Computed values

Calculations on ordered GeS<sub>0.5</sub>Se<sub>0.5</sub> (#31) (+2.4% equibiaxial strain in (010), other strain components zero) with rev-vdW-DF2 yield a mean distance to the nearest neighbour of 2.518 Å, a shortest distance from Se to its first shell of neighbours of 2.593 Å and a longest distance from Se to its first shell of neighbours of 2.606 Å.

Calculations on Hf<sub>3</sub>ZrS<sub>4</sub>Se<sub>4</sub> (#156) (under biaxial strain of +1.6% in the (0001) plane) with PBE+D3(BJ) yield a theoretical band gap of 0.63 eV.

With DFT (PBEsol), we obtain for Rb<sub>2</sub>WCl<sub>6</sub> (#225) (in the unit cell of Cs<sub>2</sub>WCl<sub>6</sub>) a mean distance to the nearest neighbour of 2.636 Å and a mean distance from the Rb site to its 12 nearest neighbours of 3.580 Å.

Calculations on ordered Ge<sub>0.75</sub>Si<sub>0.25</sub> (#187) (uniaxially strained by +1.5% along [0001]) with PET-OMAD-S (machine-learned potential) (remark: without LO-TO splitting) yield a top optical phonon of 385 cm-1.

With PBE+D3(BJ), we obtain for platinum(IV) sulfide (#164) (remark: without LO-TO splitting) a top optical phonon of 333 cm-1. Experimentally, PtS2 (P-3m1) has a highest zone-centre phonon of 343 cm⁻¹ (film, Raman).

Calculations on AgZnH<sub>2</sub> (#123) with DFT (PBEsol) yield a lowest optical phonon at the zone centre (negative if imaginary) of -643.7 cm⁻¹.

With DFT (r2SCAN), we obtain for Ba<sub>3</sub>HfTi<sub>2</sub>O<sub>9</sub> (#38) a theoretical band gap of 2.99 eV.

With PET-OMat-S (machine-learned potential), we obtain for Ba<sub>2</sub>TiTaO<sub>6</sub> (#123) (remark: without LO-TO splitting) a top optical phonon of 556 cm-1.

Calculations on Ba<sub>2</sub>LaTaO<sub>6</sub> (#12) (under biaxial strain of -2% in the (001) plane) with PW91 yield a volume of 16.2 Å³/atom.

With hybrid DFT (HSE06), we obtain for spinel copper aluminate (in the unit cell of CuGa<sub>2</sub>O<sub>4</sub>) a theoretical band gap of 0.00 eV.

Calculations on CaZn<sub>2</sub> (#191) (under biaxial strain of -1% in the (0001) plane) with PBE+D3(BJ) yield a density of states within about 0.2 eV of the Fermi level of 0.667 states/eV per atom and a mean Fermi velocity of 6.329 10⁵ m/s.

Calculations on KSr2AsI2 (P-6m2) with PET-OMAD-S (machine-learned potential) yield a lowest optical phonon at the zone centre (negative if imaginary) of 45.35 cm⁻¹.

With GW (G0W0 from PBEsol), we obtain for ordered Mg<sub>0.5</sub>Zn<sub>0.5</sub>O (#115) (at a pressure of 10 GPa) a theoretical band gap of 4.04 eV. As measured, Mg0.5Zn0.5O (alloy) has a band gap of 4.5 eV (film).

Calculations on wurtzite SiGe (P63mc) (-1% uniaxial strain along [1-100]) with PW91 yield a lowest optical phonon at the zone centre (negative if imaginary) of 69.59 cm⁻¹.

Calculations on YFe<sub>3</sub> (#166) (uniaxially strained by +0.75% along [0001]) with DFT (r2SCAN) yield a volume of 15.9 Å³/atom.

Calculations on Rb<sub>4</sub>PtPdC<sub>4</sub> (#164) (under biaxial strain of -3% in the (0001) plane) with DFT (PBEsol) yield a strain normal to the (0001) plane of 0.232 %.